DFT results

PdNiGe$_2$ (Pmn2$_1$) / PBE+rVV10L (remark: doubtful: it includes the strain energy of another functional's geometry) / formation energy per atom -0.37 eV/atom
BiSbSeTe$_2$ (C2/m), 2D form, 1L nanosheet / HSE06@PBE / ionization potential (IP) 5.24 eV
Mg$_5$Au (R32) / WC (remark: doubtful) / electronic density of states near the Fermi level (within about 0.4 eV) 0.345 states/eV per atom
Sn (Cmcm) / PET-MAD-S 1.6 (machine-learned potential) / cell volume per atom 35.5 Å^3/atom [experiment: Sn (I41/amd): volume = 27.06 Å³/atom (298 K, diffraction)]
CdPb(11$\bar{2}$0) (P$\bar{6}$m2), 10.2 Å thick film / WC (remark: doubtful: it includes the strain energy of another functional's geometry) / E$_{surf}$ 0.37 J/m2
zinc-blende ZnO, H$_{\mathrm{i}}^{0}$, O-rich case, periodic cell with 32 atoms / MACE-MPA-0 (machine-learned potential) / E$_{form}$ 0.80 eV
TiMoNi4 (C2/m) / GGA-PBEsol / formation energy per atom -0.27 eV/atom
orthorhombic NiGe (Pnma), (010) surface, 6.9 Å film / PET-OMat-S (machine-learned potential) / E$_{surf}$ 1.36 J/m2
NiFe (Cmmm) / GGA-PBE / electronic density of states near the Fermi level (within about 0.4 eV) 0.884 states/eV per atom / electron spin polarization in an energy window around E$_F$ -51.69 % / largest local spin magnetic moment μ$_{spin}$ 2.712 μB [experiment: Fe0.5Ni0.5 (alloy, Fm-3m): ordered moment = 2.6 μB (for Fe, neutron diffraction and magnetometry)]
YAgTe$_2$ (P$\bar{4}$2$_1$m) / MACE-MPA-0 (machine-learned potential) / cell volume per atom 29.9 Å^3/atom
TiNbO$_4$(100) (Cmmm), 6.6 Å thick film / optB86b-vdW+U / electronic density of states near the Fermi level (within about 0.2 eV) 0.354 states/eV per atom
MgCd$_2$Zn$_2$S$_5$ (R3m), P$_{\mathrm{S}}$ (site 2 of 5), 1 in every 20 substituted / SevenNet-l3i5 (machine-learned potential) / substitution energy 2.40 eV
ReSTe (F-43m), (001) surface, 10.2 Å film / GGA-PBE / E$_{surf}$ 0.50 J/m2
RhPb$_2$(101) (I4/mcm), 8.8 Å thick film / GGA-PBE / electronic density of states near the Fermi level (within about 0.2 eV) 0.573 states/eV per atom
SiGe5N8 (I-4) / PET-OMat-S+D3(BJ) (machine-learned potential) / arithmetic mean of the Voigt and Reuss shear moduli 107.5 GPa / Hill-averaged Young's modulus 273.5 GPa / largest normal-mode wavenumber at the simulation cell's Brillouin-zone center 862.5 cm-1 / ΔE$_{mix}$ vs. I$\bar{4}$3d Ge$_3$N$_4$ and I$\bar{4}$3d Si$_3$N$_4$ 3.617 meV atom⁻¹ / isotropic Poisson ratio (VRH) 0.273 / empirically estimated Vickers hardness 16.23 GPa
InGaMgO4 (R3m), Sb substituting for Mg, 1 in 4 / MACE-MPA-0 (machine-learned potential) / substitution energy 4.95 eV
Y$_2$ScAlO$_6$ (P$\bar{6}$m2) / GGA-PBEsol / lowest Γ-point phonon frequency excluding acoustic modes (imaginary reported as negative) 101.7 cm-1 / relative permittivity ε$_r$ (electronic contribution, averaged over directions) 4.085 / directionally averaged long-wavelength refractive index 2.021 / signed birefringence (n$_ε$ − n$_ω$) -0.018
Mg$_4$ZnO$_5$ (I4/m) / SevenNet-l3i5 (machine-learned potential) / cell volume per atom 9.8 Å^3/atom
SnSi$_2$Ge$_3$N$_8$ (Pm) / r²SCAN / directional harmonic mean hole mass ⟨1/m$_h$*⟩⁻¹ 1.442 m_e / ΔE$_{mix}$ vs. Pm SnGe$_5$N$_8$ and Pm SnSi$_5$N$_8$ -2.761 meV atom⁻¹
CuSnAs$_2$(110) (I$\bar{4}$2d), 6.2 Å thick film / GGA-PBE / workfunction 4.81 eV
KHgAs (P6$_3$/mmc), H$_{\mathrm{i}}^{0}$, pure-element reservoirs, 24-atom supercell / r²SCAN / E$_{form}$ 0.78 eV
ZrSiN$_2$O (Cc) / GGA-PBEsol / relative permittivity ε$_r$ (electronic contribution, averaged over directions) 4.402 / directionally averaged long-wavelength refractive index 2.098
SrMgF$_4$ (strontium magnesium tetrafluoride) (Cmc2$_1$), (010)-oriented surface, 22.1 Å thick film / GGA-PBE / E$_{surf}$ 0.36 J/m2
TiTaSiGe (Pmn21), (100) surface, 7.0 Å film / revPBE / workfunction 4.18 eV